Within PET-OMAD-S (machine-learned potential), Ni2Si2Y in No. 139 (under biaxial strain of -2% in the (110) plane) (remark: without LO-TO splitting) is found to have a top zone-centre optical mode of 438 cm-1. Mn2MoSi in No. 225 was studied in DFT-LDA (remark: without LO-TO splitting), where its top zone-centre optical mode equals 345 cm-1. CGeSi6 in No. 160 (uniaxial strain ε = +2.4% along [1-100]) was studied in r2SCAN meta-GGA (remark: without LO-TO splitting), where its top zone-centre optical mode equals 742 cm-1. Within PET-OMAD-S (machine-learned potential), B2GaInN4 in No. 121 (remark: without LO-TO splitting) is found to have a top zone-centre optical mode of 902 cm-1. Within MACE-MPA-0+D3(BJ) (machine-learned potential), Y2ScAlS6 in R3 (remark: without LO-TO splitting) is found to have a top zone-centre optical mode of 355 cm-1. Al3AsN2 in No. 156 (in the Al3N2P lattice) was studied in SevenNet-l3i5 (machine-learned potential) (remark: without LO-TO splitting), where its top zone-centre optical mode equals 735 cm-1. Within GGA-PBEsol, Mg6O8Ti in No. 225 (+1.5% strain along the [001] axis, no transverse cell relaxation) (remark: without LO-TO splitting) is found to have a top zone-centre optical mode of 645 cm-1. Mo4Cr in I4/m was studied in GGA-PBEsol (remark: without LO-TO splitting), where its top zone-centre optical mode equals 275 cm-1. Br6CaNa2Sn in No. 146 was studied in MACE-MPA-0 (machine-learned potential) (remark: without LO-TO splitting), where its top zone-centre optical mode equals 175 cm-1. CdI3Na in No. 12 (in the AgCdI3 lattice) was studied in r²SCAN+D3(BJ) (remark: without LO-TO splitting), where its top zone-centre optical mode equals 226 cm-1. Measurements on GeO4Zr (I41/a) find a highest zone-centre phonon of 802 cm⁻¹ (powder, Raman spectroscopy). Within rigid-ion Morse (force field), GeO4Zr in No. 88 (remark: without LO-TO splitting) is found to have a top zone-centre optical mode of 904 cm-1. Within SevenNet-l3i5+D3(BJ) (machine-learned potential), As2O8PtSr in No. 12 (remark: without LO-TO splitting) is found to have a top zone-centre optical mode of 886 cm-1. AlPtSn in No. 216 was studied in HSE06 hybrid DFT (remark: without LO-TO splitting), where its top zone-centre optical mode equals 223 cm-1. S4SeSn in No. 10 (8 GPa) was studied in r²SCAN+rVV10 (remark: without LO-TO splitting), where its top zone-centre optical mode equals 367 cm-1. Within PET-OMAD-S (machine-learned potential), AgCd2GaTe4 in No. 121 (under biaxial strain of +1% in the (001) plane) (remark: without LO-TO splitting) is found to have a top zone-centre optical mode of 194 cm-1. Within CAM-B3LYP, RbAuF6 in R-3m (remark: without LO-TO splitting) is found to have a top zone-centre optical mode of 648 cm-1. Within SevenNet-l3i5 (machine-learned potential), F6K2LuNa in No. 87 (remark: without LO-TO splitting) is found to have a top zone-centre optical mode of 483 cm-1. Ni2Sc2Si in No. 71 (-2.25% equibiaxial strain in (001), other strain components zero) was studied in r2SCAN meta-GGA (remark: without LO-TO splitting), where its top zone-centre optical mode equals 431 cm-1. Within HSE12s, Heusler GaNbNi2 (remark: without LO-TO splitting) is found to have a top zone-centre optical mode of 210 cm-1. Within PET-MAD-S 1.6 (machine-learned potential), B2 AlRu (under biaxial strain of +0.75% in the (110) plane) (remark: without LO-TO splitting) is found to have a top zone-centre optical mode of 322 cm-1. InMg2Rh3 in No. 65 (uniaxial strain ε = -2.25% along [100]) was studied in HSE12s (remark: without LO-TO splitting), where its top zone-centre optical mode equals 320 cm-1. HNaS in No. 11 was studied in GGA-PBEsol (remark: without LO-TO splitting), where its top zone-centre optical mode equals 2502 cm-1. NbPt2Zn in No. 123 was studied in DFT-LDA (remark: without LO-TO splitting), where its top zone-centre optical mode equals 238 cm-1. PdPt2Sb2 in No. 166 (uniaxial strain ε = -2% along [1-100]) was studied in PET-OMat-S (machine-learned potential) (remark: without LO-TO splitting), where its top zone-centre optical mode equals 170 cm-1.